DFT results

formula  symmetry  system  measured  theory  remark  result
hexagonal Rb2KAs  P63/mmc, no. 194  +0.5% biaxial strain in the (0001) plane  -  HSE06  -  average volume per atom 41 Å3/atom
PtPdIr6Si4  Pm  -  -  PET-OMat-S (machine-learned potential)  -  average volume per atom 14 Å3/atom
tetragonal Zr2PdCu  P4/mmm, no. 123  -  -  LDA  -  calculated Eg 0.0 eV
rhombohedral Zr6NO  R-3, no. 148  -  -  r²SCAN  -  stiffness matrix element C33 224.9 GPa; stiffness matrix element C44 79.93 GPa; ν_VRH 0.292; longitudinal wave velocity of the polycrystalline aggregate 5.878 km s⁻¹; transverse sound velocity vt of the polycrystalline aggregate 3.185 km s⁻¹; Debye temperature from elastic constants 402.8 K
triclinic C16H12N8Se2  P-1, no. 2  at 3 GPa  -  HSE06+D3  -  average volume per atom 9 Å3/atom
monoclinic ordered Cd0.5Hg0.5S  P21, no. 4  -  -  PBEsol  -  configurational energy (Pna21 ordering taken as zero) -0.334 meV atom⁻¹
tetragonal HfMn2Zn3  P4/mmm, no. 123  on the lattice of HfTi2Zn3  -  HSE06  -  electronic density of states near the Fermi level (within about 0.2 eV) 0.364 states/eV per atom; spin polarization around the Fermi energy -2.28 %; stiffness matrix element C13 74.20 GPa; stiffness matrix element C33 123.4 GPa; stiffness matrix element C44 83.83 GPa; max. atomic spin moment ms 4.327 Bohr magnetons
tetragonal TaMo7  P4/mmm, no. 123  -2.4% uniaxial strain along [110], other dimensions held  -  r²SCAN  -  total energy per atom referenced to zero strain 14.93 meV atom⁻¹; uniaxial stress (tension positive) -12.46 GPa
tetragonal Cs2CdF4  I4/mmm, no. 139  -  -  HSE06  -  bulk modulus B 34 GPa
AuCu5Sn6  P-3m1  -  -  r²SCAN  -  electronic density of states near the Fermi level (within about 0.4 eV) 0.313 states/eV per atom
Ruddlesden-Popper Sr2FeO4  -  spins 90° spiral  Sr2FeO4 (I4/mmm): ordered moment 2.65 μB (for Fe, 1.8 K, neutron powder diffraction)  LDA  -  max. atomic spin moment ms 2.568 Bohr magnetons
rhombohedral CaLa2PbO6  R-3, no. 148  -  -  PBEsol  without LO-TO splitting  highest Γ-point phonon frequency 564 cm^-1
trigonal CdZrF6  P-31c, no. 163  -  -  HSE06  -  calculated smallest direct gap 8.118 eV
cubic HfFe2  Fd-3m, no. 227  spins parallel  HfFe2 (Fd-3m): saturation moment per atom 1.12 μB (4.2 K, saturation magnetization)  r2SCAN+SOC  -  magnetization M 1.2 Bohr magnetons per atom
Ba2CoZnN2  Pmmm  -  -  PBEsol  -  average volume per atom 19 Å3/atom
orthorhombic MgRh4In3  Cmmm, no. 65  -  -  r²SCAN  -  enthalpy of formation -0.6 eV atom⁻¹
tetragonal ordered Mg0.5Zn0.5Rh2Ga  I-4m2, no. 119  -  -  PET-OMat-S (machine-learned potential)  -  enthalpy of formation -0.6 eV atom⁻¹
AlInPSb  Pm  -  -  r2SCAN+rVV10  -  conduction-band effective mass 0.15 m_0
orthorhombic Ta2W3Sn  Cmmm, no. 65  -  -  PBEsol  -  electronic density of states near the Fermi level (within about 0.2 eV) 0.587 states/eV per atom
Fe2PtAgNi4  P4/mmm  -  -  MACE-MPA-0 (machine-learned potential)  without LO-TO splitting  highest Γ-point phonon frequency 244 cm^-1
rhombohedral AuNdO2  R-3m, no. 166  -  -  HSE06  -  max. atomic spin moment ms 2.824 Bohr magnetons
hexagonal ordered Mg0.875Zn0.125  P-6m2, no. 187  +0.5% uniaxial strain along [1-100]  -  SevenNet-0 (machine-learned potential)  -  average volume per atom 22 Å3/atom
rhombohedral CsScO2  R-3m, no. 166  -  -  HSE06  -  calculated Eg 3.6 eV
monoclinic CsNa2TaTeSe3  Cm, no. 8  -  -  r²SCAN  -  conduction-band effective mass 0.99 m_0
monoclinic Na2ZnSiS4  Pc, no. 7  -  -  PBEsol  -  calculated Eg 3.1 eV
orthorhombic NiPt3S4  Fmmm, no. 69  -  -  LDA  -  enthalpy of formation -0.5 eV atom⁻¹
orthorhombic C12H4N4S3  Pna21, no. 33  at 3 GPa  C12H4N4S3 (Pna21) at ambient pressure: volume 12.41 Å³/atom (173 K, diffraction)  MACE-MPA-0+D3(BJ) (machine-learned potential)  -  average volume per atom 11 Å3/atom
orthorhombic Pd6CoAl2  Fmmm, no. 69  +1% biaxial strain in the (001) plane  -  PBEsol  -  average volume per atom 14 Å3/atom
beta-Pt2Si  -  +6.75% shear strain between [1-100] and [0001]  -  LDA  -  electronic density of states near the Fermi level (within about 0.2 eV) 0.215 states/eV per atom
tetragonal TiNi4Al5  P4/mmm, no. 123  -1% biaxial strain in the (001) plane  -  TM  -  electronic density of states near the Fermi level (within about 0.2 eV) 0.504 states/eV per atom
tetragonal Fe3Ni5  P4/mmm, no. 123  -  -  PET-OMat-S (machine-learned potential)  -  stiffness matrix element C44 121.2 GPa; ν_VRH 0.285; longitudinal wave velocity of the polycrystalline aggregate 5.668 km s⁻¹; transverse sound velocity vt of the polycrystalline aggregate 3.110 km s⁻¹; Debye temperature from elastic constants 463.1 K
Sn2PtTe6  P-3m1  -1.2% biaxial strain in the (10-10) plane  -  r2SCAN+rVV10  -  average volume per atom 29 Å3/atom